Band gap, by material and method

elpasolite Cs2LiYCl6 (Fm-3m): calculated: LDA 4.70 eV; DD-r2SCANH 8.22 eV; PBE0 7.15 eV; PBE 4.94 eV; HSE06 6.33 eV; PBEsol 4.85 eV; optB88-vdW 4.82 eV; GW (G₀W₀@PBE) 7.75 eV | measured: 7.5 eV (estimate from optical spectroscopy)
α-SrAl2O4: calculated: r2SCAN with spin-orbit coupling, on the r2SCAN structure 4.92 eV; HLE17, on the r2SCAN structure 5.73 eV; r2SCAN 4.92 eV; mBJ 6.59 eV; PBEsol 4.20 eV; HSE06 5.95 eV; PBE 4.15 eV; LDA 4.13 eV | measured: 6.5 eV
In4Te3 (Pnnm): calculated: PBE0 1.22 eV; PBE 0.11 eV; LDA 0.07 eV; HSE06 0.48 eV; r2SCAN 0.36 eV; PBEsol 0.06 eV; r2SCAN+rVV10, corrected for spin-orbit coupling 0.31 eV; r2SCAN, corrected for spin-orbit coupling 0.34 eV | measured: 0.48 eV (In4Se3 type, orthorhombic, direct); 0.46 eV
Sc5Rh4Si10 (P4/mbm): calculated: r2SCAN 0.00 eV | measured: 0 eV (a metal, no gap)